Formula & Symmetry & Case & Functional & Result & measured \\
\hline
10H-carborundum & P3m1, trigonal & +2.4% biaxial strain in the (0001) plane & PBEsol & unit-cell edge length a 3.152 Å; length of lattice vector c 25.06 Å; density 3.087 g/cc; mean nearest-neighbour distance 1.895 Å; minimum first-shell distance around C 1.892 Å; longest C bond length in the first coordination shell 1.921 Å & unstrained SiC (10H, P3m1): a = 3.08, c = 25.18 Å; unstrained SiC (α, P63mc): density 3.17 g/cm³ (ceramic, sintered with B and Al additions, about 99% dense) \\
EuRu$_2$GaAs & I4mm, tetragonal & +1.5% biaxial strain in the (001) plane & PBE & unit-cell edge length a 4.367 Å; length of lattice vector c 10.02 Å; density 8.673 g/cc; mean nearest-neighbour distance 2.618 Å; minimum first-shell distance around Ru 2.430 Å; longest Ru bond length in the first coordination shell 2.491 Å & - \\
TiMoCN & Cm, monoclinic & - & PBEsol & unit-cell edge length a 5.095 Å; cell parameter along the b axis 8.852 Å; length of lattice vector c 5.640 Å; density 6.652 g/cc; mean nearest-neighbour distance 2.025 Å; lattice parameter β (conventional cell) 90.06 ° & - \\
Ti$_2$Zn$_3$Sb$_4$ & P-43m, cubic & at 1 GPa & PBEsol & unit-cell edge length a 6.111 Å; density 5.668 g/cc; mean nearest-neighbour distance 2.641 Å; mean Ti-site bond distance (CN = 4) 2.646 Å & - \\
Ba2ScTaO6 & Amm2 & +0.5% uniaxial strain along [010] & PBE & unit-cell edge length a 8.380 Å; cell parameter along the b axis 5.906 Å; length of lattice vector c 5.886 Å; density 6.801 g/cc; mean nearest-neighbour distance 2.166 Å; minimum first-shell distance around O 1.955 Å & - \\
CuO (copper monoxide) & P4$_2$/mmc, tetragonal & - & PBEsol & unit-cell edge length a 2.898 Å; length of lattice vector c 5.101 Å; density 6.166 g/cc; mean nearest-neighbour distance 1.930 Å & CuO (tenorite, C2/c): density 6.4 g/cm³ \\
MgGa$_2$GeN$_4$ & I-4, tetragonal & - & PBEsol & unit-cell edge length a 4.504 Å; length of lattice vector c 9.098 Å; density 5.261 g/cc; mean nearest-neighbour distance 1.919 Å; minimum first-shell distance around Mg 2.044 Å; longest Mg bond length in the first coordination shell 2.044 Å & - \\
AlB$_5$N$_6$ & P-62m, hexagonal & at 1.5 GPa & PBE+D3(BJ) & unit-cell edge length a 4.521 Å; length of lattice vector c 6.180 Å; density 2.506 g/cc; mean nearest-neighbour distance 1.485 Å; minimum first-shell distance around B 1.410 Å; longest B bond length in the first coordination shell 1.508 Å & - \\
SnSi$_5$C$_6$ & R3, rhombohedral & +1.6% biaxial strain in the (0001) plane & PBEsol & unit-cell edge length a 5.553 Å; length of lattice vector c 15.47 Å; density 3.993 g/cc; mean nearest-neighbour distance 1.921 Å; minimum first-shell distance around Sn 2.118 Å; longest Sn bond length in the first coordination shell 2.140 Å & - \\
SmFe6Se8 & R-3 & - & PBE & unit-cell edge length a 9.100 Å; length of lattice vector c 11.45 Å & - \\
LuAlO$_3$ (lutetium orthoaluminate) & R3c, rhombohedral & -0.8% biaxial strain in the (0001) plane & PBEsol & unit-cell edge length a 5.177 Å; length of lattice vector c 12.83 Å; density 8.359 g/cc; mean nearest-neighbour distance 1.930 Å; minimum first-shell distance around Lu 2.177 Å; strain perpendicular to the (0001) plane 0.686 % & unstrained LuAlO3 (Pnma): density 8.4 g/cm³ (298 K, Ce-activated) \\
Ag (metallic silver) & Fm-3m, cubic & - & PBE & unit-cell edge length a 4.144 Å; density 10.07 g/cc; mean nearest-neighbour distance 2.930 Å; minimum distance from Ag to any other atom 2.930 Å & a = 4.09 Å (fcc), density 10.5 g/cm³ (pure) \\
HfTaMoC$_3$ & C2/c, monoclinic & +2% uniaxial strain along [010] & PBE & unit-cell edge length a 5.486 Å; cell parameter along the b axis 9.713 Å; length of lattice vector c 5.475 Å; density 11.89 g/cc; mean nearest-neighbour distance 2.227 Å; minimum first-shell distance around C 2.217 Å & - \\
Sm$_4$Co$_4$Si$_5$As$_2$ & I4/mmm, tetragonal & - & PBE & unit-cell edge length a 13.75 Å; length of lattice vector c 5.311 Å & - \\
Pr$_2$FeS$_4$ & R-3m, rhombohedral & - & PBE & unit-cell edge length a 8.006 Å; length of lattice vector c 19.63 Å & - \\
Tm$_2$FeGa$_6$Bi$_2$ & P4/mmm, tetragonal & - & PBE & unit-cell edge length a 4.375 Å; length of lattice vector c 12.07 Å & - \\
GeBi$_2$S$_2$Te$_2$ & I-4m2, tetragonal & at 8 GPa & r2SCAN & unit-cell edge length a 5.675 Å; length of lattice vector c 11.49 Å; density 7.269 g/cc; mean nearest-neighbour distance 2.789 Å; minimum first-shell distance around S 2.810 Å; longest S bond length in the first coordination shell 2.838 Å & - \\
Sc2PbHfO6 & R-3 & at 3 GPa & PBEsol & unit-cell edge length a 5.631 Å; length of lattice vector c 15.09 Å; density 6.871 g/cc; mean nearest-neighbour distance 2.071 Å & - \\
AgBiO$_2$ & Pmc2$_1$, orthorhombic & +1% biaxial strain in the (001) plane & PBE & unit-cell edge length a 4.663 Å; cell parameter along the b axis 6.024 Å; length of lattice vector c 4.806 Å; density 8.581 g/cc; mean nearest-neighbour distance 2.271 Å; minimum first-shell distance around Ag 2.404 Å & - \\
VO2(B) & C2/m & -1% uniaxial strain along [100] & PBEsol & unit-cell edge length a 11.76 Å; cell parameter along the b axis 3.716 Å; length of lattice vector c 6.329 Å; density 4.161 g/cc; mean nearest-neighbour distance 1.804 Å; minimum first-shell distance around O 1.700 Å & VO2 (C2/m): a = 12.03, b = 3.69, c = 6.42 Å (powder, on the paper's own axes); unstrained VO2 (VO2(B), C2/m): density 4.05 g/cm³ \\
CuInI4 & R-3m & +3% biaxial strain in the (0001) plane & PBE+D3(BJ) & unit-cell edge length a 4.209 Å; length of lattice vector c 76.31 Å; density 5.838 g/cc; mean nearest-neighbour distance 2.960 Å; minimum first-shell distance around In 3.079 Å; longest In bond length in the first coordination shell 3.079 Å & - \\
NiCuIn$_3$ & P3m1, trigonal & -0.5% uniaxial strain along [1-100] & PBEsol & unit-cell edge length a 4.422 Å; length of lattice vector c 5.275 Å; density 8.642 g/cc; mean nearest-neighbour distance 2.625 Å; minimum first-shell distance around Cu 2.630 Å; longest Cu bond length in the first coordination shell 2.965 Å & - \\
MgZrRuIn & P4mm, tetragonal & - & PBEsol & unit-cell edge length a 3.272 Å; length of lattice vector c 7.008 Å; density 7.337 g/cc; mean nearest-neighbour distance 2.805 Å; minimum first-shell distance around Ru 2.706 Å; longest Ru bond length in the first coordination shell 2.794 Å & - \\
Bi$_2$Cr$_3$SbO$_9$ & C2/m, monoclinic & - & PBE+U & unit-cell edge length a 17.80 Å; cell parameter along the b axis 7.890 Å; length of lattice vector c 5.531 Å; lattice parameter β (conventional cell) 107.9 ° & - \\